Q: What does PBEsol give for YZr2B6 in P6/mmm?
A: The computed energy band gap is 0.00 eV.

Q: What does HSE06 give for FH3K4 in No. 139?
A: The computed energy band gap is 4.77 eV.

Q: What does GW (G0W0@HSE06) give for ordered Sn0.125Si0.875 in No. 25 (with the lattice vectors of GeSi7)?
A: The computed energy band gap is 0.87 eV.

Task: estimate the DD-RSH-CAM result for the calcium indium oxide CaIn2O4 in No. 227 (under biaxial strain of -2.4% in the (001) plane).
Answer: computed energy band gap 4.99 eV
When unstrained CaIn2O4 (Pnma) is measured, the band gap is 3.2 eV (powder, approximate, RuO2-loaded photocatalyst).

Q: What does HSE06 give for the francium lutetium indium iodide Fr2LuInI6 in No. 225?
A: The computed energy band gap is 3.30 eV.

Task: estimate the r²SCAN result for BGa4P5 in No. 82 (with the lattice vectors of Ga4BAs5).
Answer: computed energy band gap 1.71 eV

Q: What does PBEsol give for intermetallic Zr5Nb3 in No. 123?
A: The computed energy band gap is 0.00 eV.

Task: estimate the r²SCAN result for vacancy-ordered double perovskite Cl6Cs2Hf.
Answer: computed energy band gap 4.68 eV
As measured, it has an optical gap of 5.6 eV (powder, photoluminescence excitation maximum of the intrinsic 375 nm emission).

Q: What does r²SCAN+rVV10 give for the potassium tantalum niobium oxide K2TaNbO6 in No. 44 (under biaxial strain of -2% in the (010) plane) (remark: doubtful: the cell's symmetry or starting geometry may have kept it from a lower structure)?
A: The computed energy band gap is 2.24 eV.
As measured, unstrained KTa0.5Nb0.5O3 (alloy) has a band gap of 3.6 eV.

Q: What does HSE06 give for SiTe4Zn2 in No. 121?
A: The computed energy band gap is 2.05 eV.

Q: What does OFR2 give for intermetallic Sr2AuCu in No. 38?
A: The computed energy band gap is 0.00 eV.

Task: estimate the PBEsol0 result for the tin silicide SnSi2 in No. 141 (under biaxial strain of +1.6% in the (110) plane) (remark: doubtful).
Answer: computed energy band gap 1.11 eV